Simulation summary

Q: What does HSEsol give for monoclinic Ca₄YScSe₆ (C2/m, #12)?
A: The average DOS within approximately ±0.4 eV of the Fermi level is 0.289 states/eV per atom and the mixing enthalpy with respect to Immm Ca₂ScSe₃ and Immm Ca₂YSe₃ is 1.161 meV per atom.

Q: What does HSE06 give for orthorhombic SrPtGaSn₂ (Fmm2, #42)?
A: The average DOS within approximately ±0.4 eV of the Fermi level is 0.290 states/eV per atom and the ω_max(Γ) of the simulation cell is 213.9 cm-1.

Task: estimate the PBEsol+SOC result for monoclinic MnVCo₆Ga₄ (C2/m, #12).
Answer: average DOS within approximately ±0.4 eV of the Fermi level 0.653 states/eV per atom, largest single-site spin moment (m_max) 2.908 μB and maximum absolute site-resolved orbital moment m_orb 0.021 μB

Task: estimate the WC result for tetragonal ordered Hf₁.₅Ti₀.₅Pd (P4mm, #99).
Answer: average DOS within approximately ±0.4 eV of the Fermi level 0.718 states/eV per atom

Task: estimate the LDA result for hexagonal ordered Zn₀.₅Cd₀.₅O (P6̄m2, #187).
Answer: average DOS within approximately ±0.4 eV of the Fermi level 0.130 states/eV per atom

Q: What does MS2 give for tetragonal SrFe₂P₂ (I4/mmm, #139)?
A: The average DOS within approximately ±0.4 eV of the Fermi level is 0.556 states/eV per atom.

Task: estimate the r2SCAN result for monoclinic Y₂ScPt₆Pd₃ (C2/m, #12) (+0.75% biaxial strain in the (010) plane).
Answer: average DOS within approximately ±0.4 eV of the Fermi level 0.649 states/eV per atom, strain energy per atom 1.807 meV per atom and avg. in-plane stress (+ = tension) 2.247 GPa

Task: estimate the r2SCAN result for orthorhombic Ca₄Ir₂Pt₂C₃N (Fmmm, #69) (on the lattice of Sr4Ir2Pt2C3N).
Answer: average DOS within approximately ±0.4 eV of the Fermi level 0.338 states/eV per atom

Task: estimate the rev-vdW-DF2 result for Ba2SrCa7Zn2 (I4mm).
Answer: average DOS within approximately ±0.4 eV of the Fermi level 1.214 states/eV per atom

Q: What does r2SCAN give for monoclinic MgPd₂Au (C2/m, #12)?
A: The average DOS within approximately ±0.4 eV of the Fermi level is 0.473 states/eV per atom and the ω_max(Γ) of the simulation cell is 240.1 cm-1.

Q: What does LDA give for Mn6GaSn2Si3 (Cmmm) (at 8 GPa)?
A: The average DOS within approximately ±0.4 eV of the Fermi level is 1.123 states/eV per atom, the spin polarization ratio near the Fermi energy is 4.09 % and the largest single-site spin moment (m_max) is 0.975 μB.

Task: estimate the vdW-DF-cx result for monoclinic Sr₂MgCd₃In₂Sn₂ (C2, #5).
Answer: average DOS within approximately ±0.4 eV of the Fermi level 0.256 states/eV per atom

Q: What does r2SCAN-L give for cubic Pt₆MgAl (Fm3̄m, #225)?
A: The average DOS within approximately ±0.4 eV of the Fermi level is 0.711 states/eV per atom.

Q: What does rev-vdW-DF2 give for trigonal In₄B₂As₃Sb₃ (P3m1, #156)?
A: The average DOS within approximately ±0.4 eV of the Fermi level is 0.198 states/eV per atom.

Task: estimate the WC result for Ag4AuSn (C2).
Answer: average DOS within approximately ±0.4 eV of the Fermi level 0.266 states/eV per atom

Task: estimate the rMS-RPBEl result for tetragonal Sc₂BiGaO (P4/mmm, #123).
Answer: average DOS within approximately ±0.4 eV of the Fermi level 0.650 states/eV per atom

Measurements on MgB2 (P6/mmm) find a shear modulus of 115.6 GPa (polycrystal, 295 K, resonant ultrasound spectroscopy) and a Young's modulus of 272.5 GPa (ceramic, resonant ultrasound spectroscopy).
Q: What does PBEsol give for AlB2-type MgB2 (P6/mmm)?
A: The average DOS within approximately ±0.4 eV of the Fermi level is 0.228 states/eV per atom, the G_VRH is 120.0 GPa, the Young's modulus E in the Hill approximation is 284.6 GPa, the elastic modulus C11 is 425.0 GPa, the elastic modulus C12 is 60.28 GPa and the elastic modulus C13 is 44.48 GPa.

Task: estimate the HSE06+D3(BJ) result for 3R-TaSe₂.
Answer: average DOS within approximately ±0.4 eV of the Fermi level 0.534 states/eV per atom

Task: estimate the r2SCAN result for cubic VIr₃ (Pm3̄m, #221).
Answer: average DOS within approximately ±0.4 eV of the Fermi level 0.594 states/eV per atom, G_VRH 231.4 GPa, Young's modulus E in the Hill approximation 568.9 GPa, elastic modulus C11 579.7 GPa, elastic modulus C12 235.2 GPa and elastic modulus C44 282.1 GPa

Q: What does PBEsol give for orthorhombic Ag₂PbS₃ (Cmc2₁, #36) (on the lattice of Ag2GeS3)?
A: The average DOS within approximately ±0.4 eV of the Fermi level is 0.620 states/eV per atom.

Task: estimate the r2SCAN-L result for monoclinic HfTi₂N₂ (C2/m, #12).
Answer: average DOS within approximately ±0.4 eV of the Fermi level 0.406 states/eV per atom

Q: What does SCAN+rVV10 give for monoclinic IrRh₂Te₃S₆ (C2/m, #12)?
A: The average DOS within approximately ±0.4 eV of the Fermi level is 0.271 states/eV per atom.

Q: What does HSE06 give for orthorhombic SrMg₂Cu₂ (Fmmm, #69)?
A: The average DOS within approximately ±0.4 eV of the Fermi level is 0.439 states/eV per atom and the ω_max(Γ) of the simulation cell is 247.7 cm-1.

Q: What does r2SCAN+SOC give for orthorhombic FeIr₃ (Fmmm, #69)?
A: The average DOS within approximately ±0.4 eV of the Fermi level is 0.739 states/eV per atom, the largest single-site spin moment (m_max) is 3.108 μB and the maximum absolute site-resolved orbital moment m_orb is 0.066 μB.